r2SCAN gives the Li-Ag compound LiAg (R-3m) a phonon resistivity ρph perpendicular to c at T = 300 K of 5.175 μΩ-cm, a 300 K lattice-scattering resistivity along c of 8.105 μΩ-cm, a λep of 0.318 and an electron mean free path λ (300 K) of 15.97 nm.
PBEsol predicts that the Ti-Zn compound TiZn2 (P-62m) (remark: doubtful) has a phonon resistivity ρph perpendicular to c at T = 300 K of 70.45 μΩ-cm, a 300 K lattice-scattering resistivity along c of 27.71 μΩ-cm, a λep of 0.188 and an electron mean free path λ (300 K) of 5.631 nm.
r2SCAN predicts that V2Pd2C (R-3m) has a phonon resistivity ρph perpendicular to c at T = 300 K of 20.31 μΩ-cm, a 300 K lattice-scattering resistivity along c of 97.50 μΩ-cm, a λep of 0.751 and an electron mean free path λ (300 K) of 3.925 nm.
r2SCAN predicts that scandium zirconium germanide (ScZr3Ge2) (P-4m2) has a phonon resistivity ρph perpendicular to c at T = 300 K of 47.99 μΩ-cm, a 300 K lattice-scattering resistivity along c of 118.6 μΩ-cm, a λep of 0.528 and an electron mean free path λ (300 K) of 2.789 nm.
r2SCAN predicts that vanadium nickel silicide (V2NiSi2) (P4/mbm) has a phonon resistivity ρph perpendicular to c at T = 300 K of 102.6 μΩ-cm, a 300 K lattice-scattering resistivity along c of 98.20 μΩ-cm, a λep of 0.781 and an electron mean free path λ (300 K) of 1.897 nm.
r2SCAN predicts that lutetium zirconium nitride (Lu2ZrN3) (P-3m1) (using the Y2ZrN3 cell parameters) has a phonon resistivity ρph perpendicular to c at T = 300 K of 23.98 μΩ-cm, a 300 K lattice-scattering resistivity along c of 57.16 μΩ-cm, a λep of 0.481 and an electron mean free path λ (300 K) of 6.662 nm.
PBEsol gives titanium aluminum nitride (Ti2AlN) (R-3m) a phonon resistivity ρph perpendicular to c at T = 300 K of 21.60 μΩ-cm, a 300 K lattice-scattering resistivity along c of 20.78 μΩ-cm, a λep of 0.288 and an electron mean free path λ (300 K) of 8.590 nm. Experimentally, Ti2AlN (211 MAX phase, P63/mmc) has a resistivity of 34.3 μΩ cm (300 K, sample b, residual resistivity ratio 2.8). Experimentally, Ti2AlN (MAX phase, P63/mmc) has a resistivity of 25 μΩ cm (300 K, residual resistivity ratio 8.5).
r2SCAN gives barium palladium phosphide (BaPdP) (P-6m2) a phonon resistivity ρph perpendicular to c at T = 300 K of 20.27 μΩ-cm, a 300 K lattice-scattering resistivity along c of 582.6 μΩ-cm, a λep of 0.494 and an electron mean free path λ (300 K) of 6.054 nm.
r2SCAN predicts that scandium aluminum germanide (Sc3Al4Ge2) (P-62m) (using the Y3Al4Ge2 cell parameters) has a phonon resistivity ρph perpendicular to c at T = 300 K of 128.5 μΩ-cm, a 300 K lattice-scattering resistivity along c of 96.98 μΩ-cm, a λep of 0.786 and an electron mean free path λ (300 K) of 2.314 nm.
r2SCAN predicts that the Pt-Al compound PtAl4 (R-3m) has a phonon resistivity ρph perpendicular to c at T = 300 K of 7.205 μΩ-cm, a 300 K lattice-scattering resistivity along c of 7.219 μΩ-cm, a λep of 0.444 and an electron mean free path λ (300 K) of 14.25 nm.
r2SCAN predicts that AuSn2Sb (R-3m) has a phonon resistivity ρph perpendicular to c at T = 300 K of 13.90 μΩ-cm, a 300 K lattice-scattering resistivity along c of 12.92 μΩ-cm, a λep of 0.667 and an electron mean free path λ (300 K) of 8.672 nm.
r2SCAN predicts that the Rh-Al compound Rh3Al (P4/mbm) (using the Pd3Al cell parameters) has a phonon resistivity ρph perpendicular to c at T = 300 K of 26.44 μΩ-cm, a 300 K lattice-scattering resistivity along c of 17.56 μΩ-cm, a λep of 0.396 and an electron mean free path λ (300 K) of 4.770 nm.
PBEsol gives strontium nickel germanide (SrNiGe2) (R-3m) a phonon resistivity ρph perpendicular to c at T = 300 K of 14.08 μΩ-cm, a 300 K lattice-scattering resistivity along c of 27.57 μΩ-cm, a λep of 0.304 and an electron mean free path λ (300 K) of 10.20 nm.
PBEsol predicts that LaRuAsO (P4/nmm) has a phonon resistivity ρph perpendicular to c at T = 300 K of 18.52 μΩ-cm, a 300 K lattice-scattering resistivity along c of 2135 μΩ-cm, a λep of 0.175 and an electron mean free path λ (300 K) of 13.35 nm.
r2SCAN gives V2GaN MAX phase a phonon resistivity ρph perpendicular to c at T = 300 K of 26.04 μΩ-cm, a 300 K lattice-scattering resistivity along c of 80.56 μΩ-cm, a λep of 0.644 and an electron mean free path λ (300 K) of 3.117 nm.
r2SCAN predicts that cubic ReO3 (Pm-3m) (+0.5% uniaxial strain along [111]) has a phonon resistivity ρph perpendicular to c at T = 300 K of 6.029 μΩ-cm, a 300 K lattice-scattering resistivity along c of 5.936 μΩ-cm, a λep of 0.233 and an electron mean free path λ (300 K) of 22.80 nm. Experiment gives unstrained ReO3 (Pm-3m) a resistivity of 6.95 μΩ cm (300 K) and a resistivity of 9.2 μΩ cm (295 K).
r2SCAN predicts that the Y-Ti-Ru compound Y3TiRu4 (P4/mmm) has a phonon resistivity ρph perpendicular to c at T = 300 K of 7.425 μΩ-cm, a 300 K lattice-scattering resistivity along c of 12.17 μΩ-cm, a λep of 0.245 and an electron mean free path λ (300 K) of 13.24 nm.
r2SCAN predicts that the Nb-Ir-Cu compound NbIr2Cu (I4/mmm) has a phonon resistivity ρph perpendicular to c at T = 300 K of 16.82 μΩ-cm, a 300 K lattice-scattering resistivity along c of 8.344 μΩ-cm, a λep of 0.349 and an electron mean free path λ (300 K) of 7.983 nm.
r2SCAN gives barium palladium germanide (BaPd2Ge) (R-3m) a phonon resistivity ρph perpendicular to c at T = 300 K of 13.32 μΩ-cm, a 300 K lattice-scattering resistivity along c of 253.8 μΩ-cm, a λep of 0.533 and an electron mean free path λ (300 K) of 6.115 nm.
r2SCAN gives the Zr-Nb-Ir compound Zr3Nb3Ir2 (R32) (using the Ti3Nb3Ir2 cell parameters) a phonon resistivity ρph perpendicular to c at T = 300 K of 26.99 μΩ-cm, a 300 K lattice-scattering resistivity along c of 26.18 μΩ-cm, a λep of 0.452 and an electron mean free path λ (300 K) of 4.675 nm.
r2SCAN predicts that CaRhSi (P4/nmm) has a phonon resistivity ρph perpendicular to c at T = 300 K of 18.00 μΩ-cm, a 300 K lattice-scattering resistivity along c of 21.42 μΩ-cm, a λep of 0.247 and an electron mean free path λ (300 K) of 9.544 nm.
r2SCAN gives ordered Zr2Al0.5Ga0.5 (I422) a phonon resistivity ρph perpendicular to c at T = 300 K of 54.85 μΩ-cm, a 300 K lattice-scattering resistivity along c of 31.39 μΩ-cm, a λep of 0.470 and an electron mean free path λ (300 K) of 3.597 nm.
PBEsol predicts that the Ta-Hf-W compound TaHfW3 (I4mm) (using the TaNbW3 cell parameters) has a phonon resistivity ρph perpendicular to c at T = 300 K of 7.455 μΩ-cm, a 300 K lattice-scattering resistivity along c of 12.40 μΩ-cm, a λep of 0.422 and an electron mean free path λ (300 K) of 9.023 nm.
r2SCAN predicts that vanadium palladium nitride (V2PdN) (P6_3/mmc) (using the Ti2PdN cell parameters) has a phonon resistivity ρph perpendicular to c at T = 300 K of 24.94 μΩ-cm, a 300 K lattice-scattering resistivity along c of 39.08 μΩ-cm, a λep of 0.451 and an electron mean free path λ (300 K) of 3.854 nm.
r2SCAN predicts that the Ir-Cu compound Ir3Cu (P4/mmm) has a phonon resistivity ρph perpendicular to c at T = 300 K of 6.006 μΩ-cm, a 300 K lattice-scattering resistivity along c of 6.589 μΩ-cm, a λep of 0.247 and an electron mean free path λ (300 K) of 11.26 nm.
r2SCAN gives the Ti-Ru-Ir-Al compound Ti2Ru3IrAl2 (P4/mmm) a phonon resistivity ρph perpendicular to c at T = 300 K of 6.546 μΩ-cm, a 300 K lattice-scattering resistivity along c of 10.74 μΩ-cm, a λep of 0.146 and an electron mean free path λ (300 K) of 22.98 nm.
r2SCAN predicts that NbTa3CN3 (P3m1) has a phonon resistivity ρph perpendicular to c at T = 300 K of 16.58 μΩ-cm, a 300 K lattice-scattering resistivity along c of 177.9 μΩ-cm, a λep of 0.258 and an electron mean free path λ (300 K) of 7.910 nm.
r2SCAN predicts that the La-Ag-Cu-Zn compound LaAgCuZn3 (P-6m2) has a phonon resistivity ρph perpendicular to c at T = 300 K of 23.68 μΩ-cm, a 300 K lattice-scattering resistivity along c of 19.05 μΩ-cm, a λep of 0.496 and an electron mean free path λ (300 K) of 6.241 nm.
r2SCAN gives the Ca-La-Ir compound CaLaIr (P3m1) (remark: doubtful) a phonon resistivity ρph perpendicular to c at T = 300 K of 62.25 μΩ-cm, a 300 K lattice-scattering resistivity along c of 52.93 μΩ-cm, a λep of 0.256 and an electron mean free path λ (300 K) of 8.781 nm.
PBEsol gives titanium arsenide (TiAs) (P6_3/mmc) (at p = 7.5 GPa) a phonon resistivity ρph perpendicular to c at T = 300 K of 25.71 μΩ-cm, a 300 K lattice-scattering resistivity along c of 29.30 μΩ-cm, a λep of 0.155 and an electron mean free path λ (300 K) of 9.595 nm.
r2SCAN predicts that ScVB4 (P6/mmm) has a phonon resistivity ρph perpendicular to c at T = 300 K of 8.922 μΩ-cm, a 300 K lattice-scattering resistivity along c of 19.16 μΩ-cm, a λep of 0.214 and an electron mean free path λ (300 K) of 17.91 nm.
r2SCAN predicts that the Sr-Zn-Ag compound SrZn3Ag2 (P6/mmm) has a phonon resistivity ρph perpendicular to c at T = 300 K of 17.29 μΩ-cm, a 300 K lattice-scattering resistivity along c of 10.78 μΩ-cm, a λep of 0.540 and an electron mean free path λ (300 K) of 8.299 nm.